KTaS<sub>3</sub> (space group R3m, No. 160), under an applied pressure of 8 GPa by GGA-PBEsol → volume 20.6 Å³ per atom
CsCl-type MgLi by GGA-PBEsol → volume 20.0 Å³ per atom
wurtzite AlSb (space group P63mc), +2.25% biaxial strain in the (0001) plane by optB88-vdW → volume 31.3 Å³ per atom [experiment: unstrained AlSb (F-43m): volume 28.86 Å³/atom (diffraction)]
Cs2PdI6 (space group I4/mmm, #139) by r²SCAN → volume 42.6 Å³ per atom
YAl<sub>2</sub>Si<sub>2</sub> (space group P-3m1, No. 164), under an applied pressure of 6 GPa by GGA-PBE → volume 18.8 Å³ per atom [experiment: YAl2Si2 (P-3m1) at ambient pressure: volume 20.06 Å³/atom (diffraction)]
Ga<sub>6</sub>AlInP<sub>8</sub> (space group Pm, No. 6) by CHGNet 0.3.0+D3(BJ) (machine-learned potential) → volume 20.7 Å³ per atom
Ga2Al2AsSb3 (space group Pm) by GGA-PBEsol → volume 27.4 Å³ per atom
Ag5As (space group R32) by SevenNet-l3i5 (machine-learned potential) → volume 18.2 Å³ per atom
MnFe<sub>2</sub>Ni<sub>3</sub> (space group Pmma, No. 51), under uniaxial strain of +1.5% in the [001] direction by PET-OMat-S (machine-learned potential) → volume 11.3 Å³ per atom
CaF2-type CoSi<sub>2</sub>, under biaxial strain of +2.4% in the (001) plane by GGA-PBE → volume 13.1 Å³ per atom [experiment: unstrained CoSi2 (Fm-3m): volume 12.87 Å³/atom (diffraction)]
IrTe2 (space group P-3m1) by rev-vdW-DF2 → volume 25.7 Å³ per atom [experiment: IrTe2 (C2): volume 23.77 Å³/atom (100 K, diffraction)]
MoRu<sub>2</sub>Co (space group P-6m2, No. 187) by GGA-PBEsol → volume 13.2 Å³ per atom
Pd (space group Fm-3m) by revPBE → volume 15.6 Å³ per atom [experiment: volume 14.71 Å³/atom (diffraction)]
HfZrSe<sub>4</sub> (space group P2<sub>1</sub>/c, No. 14) by GGA-PBEsol → volume 24.4 Å³ per atom
SnCdS<sub>2</sub> (space group P4mm, No. 99) by rev-vdW-DF2 → volume 24.4 Å³ per atom
alpha-GeTe (space group R3m), +1.6% biaxial strain in the (0001) plane by PET-MAD-S 1.6 (machine-learned potential) → volume 28.2 Å³ per atom [experiment: unstrained GeTe (Fm-3m): volume 27.27 Å³/atom (diffraction)]
AlBN<sub>2</sub> (space group Pm, No. 6), under biaxial strain of -1.2% in the (001) plane by DFT-LDA (remark: doubtful: it relaxed to a cell whose proportions differ from the given one's by over 8%) → volume 8.4 Å³ per atom
hexagonal ZnTe (space group P6<sub>3</sub>mc, No. 186) by CHGNet 0.3.0 (machine-learned potential) → volume 29.6 Å³ per atom [experiment: volume 27.59 Å³/atom (diffraction)]
Fe<sub>3</sub>SnSi (space group R3m, No. 160), under biaxial strain of -1% in the (0001) plane by PET-OMat-S (machine-learned potential) → volume 14.1 Å³ per atom
CdHgTe<sub>2</sub> (space group P3m1, No. 156), under uniaxial strain of +1% in the [11-20] direction by GGA-PBE → volume 37.3 Å³ per atom
halite (NaCl) by GGA-PBEsol → volume 21.9 Å³ per atom [experiment: volume 22.43 Å³/atom (diffraction)]
PtCo<sub>2</sub>Ni (space group P3m1, No. 156), under uniaxial strain of -2.4% in the [1-100] direction by GGA-PBEsol → volume 11.8 Å³ per atom
Ga<sub>3</sub>P<sub>2</sub>Sb (space group P3m1, No. 156) by PBE+D3(BJ) → volume 23.2 Å³ per atom
InGa3Se4 (space group P3m1) by r2SCAN+D4 → volume 25.9 Å³ per atom